DFT results

DFT (PBE) run on monoclinic KBiO₂ (C2/c, no. 15) finished: magnetic moment per atom = 0.00 μB/atom
r²SCAN+U run on AlV2O4 (I41md) finished: mean atomic volume = 10.1 Å³/atom [experiment: AlV2O4 (Fd-3m): volume = 9.82 Å³/atom (diffraction)]
DD-RSH-CAM with spin-orbit coupling run on cadmium thiogallate (CdGa₂S₄) finished: calculated bandgap energy = 3.88 eV [experiment: band gap = 3.44 eV (298 K, direct; nature of gap disputed, absorption)]
r2SCAN meta-GGA run on monoclinic Na₂OsIr₃B₄ (C2, no. 5), no spin finished: formation energy per atom = -0.25 eV/atom
r2SCAN meta-GGA run on tetragonal LiFeCr₂O₈ (P-4, no. 81) finished: mean atomic volume = 19.9 Å³/atom
r²SCAN0 run on Cs3LaBr6 (R3) finished: magnetic moment per atom = 0.00 μB/atom
r²SCAN+rVV10, harmonic run on monoclinic PaOF₃ (Cm, no. 8) finished: softest optical mode frequency at the Γ point (r2SCAN, negative for an unstable mode) = 70 cm^-1, largest vibrational wavenumber at the Brillouin-zone centre (r2SCAN, LO shift omitted) = 431 cm^-1, minimum r2SCAN phonon frequency at cell-doubling zone-boundary points (negative if imaginary) = -66 cm^-1, largest-magnitude imaginary frequency in the r2SCAN phonon spectrum (shown as negative, 0 if none) = -66 cm^-1, maximum phonon frequency (r2SCAN) = 825 cm^-1
HSE06 hybrid DFT run on monoclinic RbAlSb₂ (Cc, no. 9) finished: calculated bandgap energy = 1.53 eV
r²SCAN+rVV10 run on CsEuCl3 (Pm-3m) finished: density = 3.74 g cm⁻³, signed distance to the hull of all other phases (positive above) = 17 meV atom⁻¹, atomisation energy per atom = 4.04 eV/atom
r²SCAN+rVV10 run on rhombohedral technetium trichloride (TcCl₃) (R-3m, no. 166) finished: formation energy per atom = -0.98 eV/atom
r2SCAN meta-GGA run on tetragonal YRh₂Ge₂ (I4/mmm, no. 139), (103) surface finished: vacuum work function = 4.33 eV
r²SCAN+rVV10 run on orthorhombic Mg₂ThSe₄ (Cccm, no. 66) finished: mean atomic volume = 25.0 Å³/atom